## orthorhombic AuRbTe [Pmma]
DFT (PBE) results
formation enthalpy: -0.69 eV per atom

## orthorhombic NiYb [Pnma]
r2SCAN meta-GGA results
formation enthalpy: -0.26 eV per atom
observed: formation enthalpy = -0.2902 eV/atom (direct reaction calorimetry)

## cubic HgNi3N [Pm-3m]
r2SCAN+rVV10 results
formation enthalpy: -0.07 eV per atom

## hexagonal AuYbGe [P6_3/mmc]
DFT (PBE) results
formation enthalpy: -0.69 eV per atom